Calculated properties

Task: estimate the MACE-MPA-0 (machine-learned potential) result for TaNi₂ in I4/mmm (+2.25% biaxial strain in the (100) plane, other dimensions held).
Answer: energy difference ΔE with respect to the unstrained lattice 18.18 meV atom⁻¹ and direction-averaged in-plane stress σip (positive for tension) 9.198 GPa

Q: What does LAK give for PbSi₇C₄Ge₄ in P3m1 (remark: doubtful: it includes the strain energy of another functional's geometry)?
A: The ΔHf is 0.36 eV/atom.

Q: What does DFT-PBE give for Sr₂HfZrO₆ in I4/m (-0.5% biaxial strain in the (001) plane)?
A: The directional harmonic mean hole mass ⟨1/mh*⟩⁻¹ is 2.333 m₀, the energy difference ΔE with respect to the unstrained lattice is 0.746 meV atom⁻¹ and the direction-averaged in-plane stress σip (positive for tension) is -1.434 GPa.

Task: estimate the DFT (LDA) result for L10-ordered FePt (+1% biaxial strain in the (001) plane).
Answer: N(E) within ~0.2 eV of EF 0.761 states/eV per atom, average electron speed at the Fermi level 4.400 10⁵ m/s, spin polarization near the Fermi level -18.06 %, highest spin magnetic moment among all atomic sites 2.694 μB, energy difference ΔE with respect to the unstrained lattice 2.909 meV atom⁻¹ and direction-averaged in-plane stress σip (positive for tension) 3.620 GPa
Measurements on FePt (P4/mmm) find an ordered moment of 2.8 μB (for Fe, by neutron diffraction, on a bulk sample).

Q: What does DFT-PBE give for Mg₂SnPCl₃ in P4/mmm?
A: The volume per atom is 23.8 Å3/atom.

Task: estimate the PET-OMat-S (machine-learned potential) result for CdZnO2 in R3m (+0.5% biaxial strain in the (0001) plane).
Answer: volume per atom 14.7 Å3/atom

Q: What does DFT (r2SCAN) give for In₆Se₇ in P2₁/m (+0.8% uniaxial strain along [010])?
A: The largest Se–ligand distance in the first coordination shell is 3.154 Å and the average lateral strain is -0.251 %.

Q: What does vdW-DF-cx give for WMo in Cmmm (+2% biaxial strain in the (100) plane, other dimensions held) (remark: doubtful: it includes the strain energy of another functional's geometry)?
A: The energy difference ΔE with respect to the unstrained lattice is 24.11 meV atom⁻¹.

Q: What does SCAN give for GeSn5N8 in F-43m (+3% uniaxial strain along [001], other dimensions held)?
A: The conduction-band effective mass is 0.10 m₀.

Task: estimate the PET-OMat-S (machine-learned potential) result for PbSi₅C₆ in P3m1.
Answer: Hill shear modulus 134.4 GPa, VRH Young's modulus 320.2 GPa, elastic stiffness coefficient c11 368.5 GPa, elastic stiffness coefficient c12 77.45 GPa, elastic stiffness coefficient c13 57.72 GPa and elastic stiffness coefficient c33 433.5 GPa

Task: estimate the PBE+D3(BJ) result for TaMoSSe₃ in P3m1 (+1% biaxial strain in the (0001) plane).
Answer: lattice strain perpendicular to the (0001) planes -0.296 %

Task: estimate the PET-OMAD-S (machine-learned potential) result for ordered Ta₀.₅Nb₀.₅P in Pmm2.
Answer: Hill shear modulus 106.2 GPa, VRH Young's modulus 267.6 GPa, Poisson's ratio (Voigt–Reuss–Hill average) 0.260, longitudinal sound velocity vl (polycrystalline) 6.031 km s⁻¹, vt (polycrystal) 3.434 km s⁻¹ and Debye characteristic temperature from elastic data 455.9 K

Task: estimate the WC result for AlBP₂ in P3m1.
Answer: calculated Eg 0.30 eV

Q: What does DFT-PBEsol give for Fe6CoNi5 in P4/mmm (remark: doubtful: the average over energy may be far from the value at the Fermi level itself, and can even change the other way)?
A: The N(E) within ~0.4 eV of EF is 0.889 states/eV per atom.

Task: estimate the GLLB-SC result for cubic SrTiO₃ in Pm-3m (-4.5% biaxial strain in the (111) plane, other dimensions held).
Answer: conduction-band effective mass 0.66 m₀
In the lab, SrTiO3 (Pm-3m) shows an electron mass of 1.8 mₑ (roughly, a density-of-states mass, at light doping, below 9 K, from the electronic specific heat, on Nb-doped single crystals).

Task: estimate the PET-MAD-S 1.6 (machine-learned potential) result for YZn3PAs2 in P-6m2.
Answer: volume per atom 25.8 Å3/atom